With DFT-PBE, we obtain for SrHfO3 (No. 38) a calculated smallest direct gap of 4.224 eV. Experimentally, SrHfO3 (Pnma) has a band gap of 6.1 eV (film, spectroscopic ellipsometry).

Calculations on alpha-Ga2O3 ((11-20) biaxial strain, ε = -1.5%) with HSE06@PBE yield a calculated band gap of 4.1 eV. Experiment gives unstrained Ga2O3 (α, corundum, R-3c) a band gap of 5.1 eV.

Calculations on MgZn2Se3 (No. 156) with DFT (LDA) yield a hole mass (harmonic mean over directions) of 0.354 m_e, a shear modulus (Hill average) of 18.37 GPa, a Young's modulus (Hill average) of 50.53 GPa, an elastic constant C11 of 93.33 GPa and an elastic constant C12 of 57.12 GPa.

Calculations on InGaAlAs3 (No. 156) (constrained to the InGaAlSb3 lattice) with MACE-MPA-0 (machine-learned potential) yield a shear modulus (Hill average) of 22.09 GPa, a Young's modulus (Hill average) of 47.99 GPa, an elastic constant C11 of 51.56 GPa, an elastic constant C12 of 6.03 GPa, an elastic constant C13 of 1.42 GPa and an elastic constant C33 of 53.12 GPa.

Calculations on YLuO3 (R3c) (-0.75% uniaxial strain along [11-20]) with DFT-PBEsol yield an energy relative to the unstrained cell of 0.485 meV/atom and a uniaxial stress, positive in tension of -1.418 GPa.

With DFT-PBEsol, we obtain for GeSi2N4 (Pm) (-3% uniaxial strain along [010]) a uniaxial stress, positive in tension of -14.56 GPa.

Calculations on PtCuSn2 (P-3m1) (+0.8% biaxial strain in the (0001) plane) with DFT-PBEsol yield a density of states within about 0.2 eV of the Fermi level of 0.383 states/eV per atom, a mean Fermi velocity of 8.841 10⁵ m/s and a mean in-plane stress, positive in tension of 1.400 GPa.

With DFT (LDA), we obtain for ZnSnGe2O4 (I4mm) a calculated band gap of 0.8 eV.

With DFT-PBEsol, we obtain for Li3BiS3 (R3c) (at 5 GPa) a volume of 17 Å³/atom.

Calculations on orthorhombic InS (at a pressure of 1 GPa) with DFT-PBEsol yield a lowest optical phonon at the zone centre (negative if imaginary) of 40.35 cm⁻¹, a mean electronic relative permittivity of 11.20 and a long-wavelength refractive index (mean over directions) of 3.346.

Calculations on ordered WS1.75Se0.25 (No. 156) with DFT (LDA) yield a calculated band gap of 0.8 eV.

With DFT (LDA), we obtain for CuGaS2 (No. 156) ((10-10) biaxial strain, ε = +2%) a calculated band gap of 0.0 eV. Experimentally, unstrained CuGaS2 (I-42d) has a band gap of 2.4 eV.

With LDA (VWN), we obtain for ordered HfVSi1.5Ge0.5 (No. 6) (constrained to the Ti2V2Si3Ge lattice) a density of states within about 0.2 eV of the Fermi level of 0.534 states/eV per atom.

Calculations on Mg3Cd2ZnSe6 (No. 1) (P1 atomic arrangement with 60% mixed pairs) with DFT-PBEsol yield an energy of formation of -0.9 eV/atom.

With MACE-MPA-0 (machine-learned potential), we obtain for Hf3SnS8 (P-4m2) (remark: without LO-TO splitting) a top optical phonon of 320 cm-1.

With DFT-PBE, we obtain for Ti4VCN4 (No. 160) a volume of 10 Å³/atom.

Calculations on ordered PbSe0.5Te0.5 (No. 99) (uniaxial strain ε = -1% along [001]) with GFN1-xTB (tight binding) yield a volume of 29 Å³/atom.

With r2SCAN+rVV10, we obtain for hexagonal close-packed Li (uniaxial strain ε = -1% along [11-20]) a density of states within about 0.2 eV of the Fermi level of 0.455 states/eV per atom, a mean Fermi velocity of 8.448 10⁵ m/s, an energy relative to the unstrained cell of 0.041 meV/atom and a uniaxial stress, positive in tension of -0.057 GPa.

Calculations on HfTe2 (P-3m1) with r2SCAN+rVV10 yield a calculated band gap of 0.0 eV.

Calculations on ordered In0.25Al0.75P0.5As0.5 (No. 160) with DFT-PBE yield a hole mass (harmonic mean over directions) of 0.273 m_e.

With GW (G0W0@PBE), we obtain for ordered Sn0.5Si0.5O2 (No. 65) ((001) biaxial strain, ε = +0.8%) a calculated band gap of 4.0 eV.

With PW91, we obtain for monoclinic HfO2 a mean electron mass of 1.47 m_e.

With r2SCAN+rVV10, we obtain for ScPbAsI2 (No. 187) an energy of formation of -0.7 eV/atom.

With MACE-MPA-0 (machine-learned potential), we obtain for CoPtGeSi (No. 31) (remark: without LO-TO splitting) a top optical phonon of 413 cm-1.

With WC, we obtain for alpha-Ta5Si3 (I4/mcm) a density of states within about 0.4 eV of the Fermi level of 0.368 states/eV per atom.

Calculations on NiAg (R-3m) (+1.5% uniaxial strain along [0001], other dimensions held) with EAM (force field) (remark: without LO-TO splitting) yield a top optical phonon of 211 cm-1.

With DFT (LDA), we obtain for ordered Sn0.5Ge0.5O (No. 129) (ε_biax = +3% in the (001) plane, all other strains zero) a calculated smallest direct gap of 1.803 eV.

With rev-vdW-DF2, we obtain for Mo3ReS8 (No. 44) (uniaxial strain ε = -0.75% along [100]) a density of states within about 0.4 eV of the Fermi level of 0.239 states/eV per atom, an energy relative to the unstrained cell of 0.414 meV/atom and a uniaxial stress, positive in tension of -1.259 GPa.

With DFT-PBEsol, we obtain for ordered K0.5Li0.5Ta0.5Nb0.5S3 (No. 146) a mean electron mass of 0.49 m_e.

With DFT-r2SCAN, we obtain for ordered Ge0.5Si2.5N4 (No. 82) (remark: doubtful) a hole mass (harmonic mean over directions) of 1.405 m_e.

With DFT-PBE, we obtain for Na2NiF6 (Fm-3m) a volume of 13 Å³/atom.

Calculations on KScAg4O4 (No. 119) (at a pressure of 10 GPa) with mBJ yield a hole mass (harmonic mean over directions) of 1.762 m_e.